## Ba3Fe2Si4O14 [C2]
PBE+U results
net magnetic moment μ: 0.00 Bohr magnetons per atom

## PdNi9Al2 [P4/mmm], (001)-plane biaxial strain: -3%
rSCAN results
remark: doubtful
net magnetic moment μ: 0.32 Bohr magnetons per atom

## Ag2Co3TaO8 [C2/m]
r²SCAN results
net magnetic moment μ: 0.22 Bohr magnetons per atom

## MoCrGe2S2 [P2/m], (001)-plane biaxial strain: +3%
PBE results
net magnetic moment μ: 0.00 Bohr magnetons per atom

## YFe2 [P63/mmc], ferromagnetic configuration
PBEsol results
net magnetic moment μ: 0.93 Bohr magnetons per atom
measured: YFe2 (Fd-3m): saturation moment per atom 0.9333 μB

## MnCO3 [R-3c], on the lattice of ZnCO3
PBEsol+U results
net magnetic moment μ: 1.00 Bohr magnetons per atom

## Nb2Co2CuAg [Pmma]
WC results
net magnetic moment μ: 0.20 Bohr magnetons per atom

## MnFePtNi9 [P4mm], +3.6% shear strain between [110] and [001]
PBE results
net magnetic moment μ: 1.01 Bohr magnetons per atom

## VSe2, 2D sheet
LDA results
remark: doubtful
net magnetic moment μ: 0.09 Bohr magnetons per atom

## W4VN5 [I4/m], at 3 GPa
r²SCAN results
net magnetic moment μ: 0.24 Bohr magnetons per atom

## SrMnSbF [P4/nmm], -3% [001] uniaxial strain
PBEsol results
net magnetic moment μ: 0.00 Bohr magnetons per atom

## thortveitite-type Mn2P2O7 [C2/m], at 3 GPa
r²SCAN results
net magnetic moment μ: 0.91 Bohr magnetons per atom

## Sr2HfRuO6 [I4/m], -2% biaxial strain in the (100) plane
RPBE results
net magnetic moment μ: 0.20 Bohr magnetons per atom

## MoFe2B4 [Immm]
PBE results
net magnetic moment μ: 0.20 Bohr magnetons per atom

## Mn3O4 [Fdd2]
PBE+U results
net magnetic moment μ: 0.00 Bohr magnetons per atom
measured: Mn3O4 (spinel): saturation moment per atom 0.264 μB

## MnCoNi2 [Pmmm], -3.6% [100] uniaxial strain
PBEsol results
net magnetic moment μ: 0.00 Bohr magnetons per atom

## Mn2SSe [R-3m], ferromagnetic configuration
HSEsol results
net magnetic moment μ: 2.50 Bohr magnetons per atom

## RbK2Mn2F7 [I4/mmm], +1.5% biaxial strain in the (001) plane
PBE results
remark: not the ground state
net magnetic moment μ: 0.83 Bohr magnetons per atom

## Pb2SbVO6 [Pmm2]
PBEsol results
net magnetic moment μ: 0.07 Bohr magnetons per atom

## Cu2NiSe3 [P-6m2]
r²SCAN results
net magnetic moment μ: 0.19 Bohr magnetons per atom

## Bi2RuFeO6 [C2/m]
r²SCAN+rVV10 results
net magnetic moment μ: 0.60 Bohr magnetons per atom

## wolframite-type MnMoO4 [P2/c]
r²SCAN results
net magnetic moment μ: 0.00 Bohr magnetons per atom

## Mn2BiCl [P3m1], P = 6 GPa
AM05 results
net magnetic moment μ: 0.00 Bohr magnetons per atom

## TlFe5O8 [C2/m]
r²SCAN results
net magnetic moment μ: 0.35 Bohr magnetons per atom